Calculated properties

Within PBE0@PBE, a (11-20) slab of aluminum gallium nitride (AlGaN2) (No. 156) (9.4 Å film) is found to have a calculated energy gap of 4.34 eV.
Within DFT (PBEsol), a (100) slab of bismuth niobium telluride (BiNbTe4) (No. 31) (5.7 Å film) is found to have a calculated energy gap of 0.37 eV.
the Cs3HF2(001) surface (No. 71) (19.2 Å film) was studied in DFT (PBEsol), where its calculated energy gap equals 2.21 eV.
Within DFT (PBEsol), the (10-10) surface of LiAuSn2 (P-3m1) (15.0 Å film) is found to have a calculated energy gap of 0.00 eV.
An isolated sheet of SO6I2 (No. 15) (1 layer) was studied in r2SCAN+D4, where its calculated energy gap equals 2.45 eV.
the intermetallic Sc2Al(10-10) surface (No. 194) (12.6 Å film) was studied in DFT (PBEsol), where its calculated energy gap equals 0.00 eV.
A (110) film of ZnSe (about 8 Å thick, with O for the outermost Se) was studied in DFT (PBEsol), where its calculated energy gap equals 0.49 eV.
Measurements on SiO2 (amorphous, fused silica) find a band gap of 9.0 eV (298 K). Within DFT (PBEsol), SiO2 (No. 182) is found to have a calculated energy gap of 6.26 eV.
Experimentally, AlSb (phase not stated) has a band gap of 1.6 eV (indirect, conduction minimum near X). Within DFT (PBEsol), wurtzite AlSb is found to have a calculated energy gap of 0.95 eV.
As measured, bulk In2O3 (corundum (α), R-3c) has an optical gap of 3.7 eV. Within HSE06@PBE, the (0001) surface of corundum-type In2O3 (R-3c) (4.9 Å film) is found to have a calculated energy gap of 2.66 eV.
Within DFT (PBEsol), zinc cadmium indium selenide (ZnCdIn4Se8) (No. 5) is found to have a calculated energy gap of 0.76 eV.
Within DFT (PBEsol), tantalum molybdenum nitride (TaMoN2) (No. 156) is found to have a calculated energy gap of 0.00 eV.
indium iodide (InI) (No. 63) was studied in DFT-LDA, where its calculated energy gap equals 0.70 eV.
Within HSE06@PBE, the CsCNS(100) surface (No. 62) (7.9 Å film) is found to have a calculated energy gap of 5.04 eV.
Pb4SiGe7 (No. 156) was studied in DFT (PBE), where its calculated energy gap equals 0.00 eV.
Within r2SCAN+rVV10, a sheet of Hf3ZrSe8 (P-3m1) (2 layers) is found to have a calculated energy gap of 0.67 eV.
SnPbSi4Ge6 (No. 5) was studied in DFT (PBE), where its calculated energy gap equals 0.00 eV.
As measured, bulk SrRu2As2 (I4/mmm) has a band gap of 0 eV (a metal, no gap). The (100) surface of SrRu2As2 (I4/mmm) (8.3 Å film) was studied in DFT-LDA, where its calculated energy gap equals 0.00 eV.
Within DFT-LDA, GaAl5As5P (Pm) is found to have a calculated energy gap of 1.23 eV.
Within DFT (PBE), a (111) slab of potassium telluride (K2Te) (No. 225) (19.0 Å film) is found to have a calculated energy gap of 2.07 eV.
magnesium cadmium oxide (MgCd2O3) (No. 8) was studied in HSE06@PBE, where its calculated energy gap equals 1.93 eV.
Experimentally, AlP (F-43m) has a band gap of 2.5 eV (0 K). Within HSE06@PBE, wurtzite AlP is found to have a calculated energy gap of 2.68 eV.
Within r2SCAN meta-GGA, elpasolite K2LiAlF6 (Fm-3m) is found to have a calculated energy gap of 8.87 eV.
A (11-20) slab of cadmium mercury sulfide (CdHgS2) (No. 156) (4.2 Å film) was studied in DFT-LDA, where its calculated energy gap equals 2.09 eV.
Measurements on CuZr2 (I4/mmm) find a band gap of 0 eV (a metal, no gap). intermetallic CuZr2 (No. 12) was studied in PW91, where its calculated energy gap equals 0.00 eV.
The (010) surface of TiW (Cmmm) (13.7 Å film) was studied in DFT (PBE), where its calculated energy gap equals 0.00 eV.
titanium zirconium oxide (Ti3ZrO8) (No. 111) was studied in LAK, where its calculated energy gap equals 2.95 eV.
Experiment gives bulk AlN (2H, P63mc) a band gap of 6.2 eV (300 K). A (10-10) slab of aluminum nitride (AlN) (10.8 Å film) was studied in HSE06@PBE, where its calculated energy gap equals 3.93 eV.
Within HSE06@PBE, a (110) slab of beryllium zinc oxide (BeZnO2) (No. 122) (7.6 Å film) is found to have a calculated energy gap of 4.37 eV.
Measurements on CsGaSe3 (P21/c) find an optical gap of 2.17 eV (at an unstated temperature, by diffuse reflectance, on a powder). Within PBE0@PBE, a (010) slab of cesium gallium selenide (CsGaSe3) (No. 14) (12.8 Å film) is found to have a calculated energy gap of 3.60 eV.
As measured, bulk Fe (Im-3m) has a band gap of 0 eV (a metal, no gap). The (001) surface of bcc Fe (Im-3m) (5.6 Å film) was studied in optB88-vdW, where its calculated energy gap equals 0.00 eV.
aluminum tantalum telluride (AlTaTe4) (No. 10) was studied in PBE+D3(BJ), where its calculated energy gap equals 0.00 eV.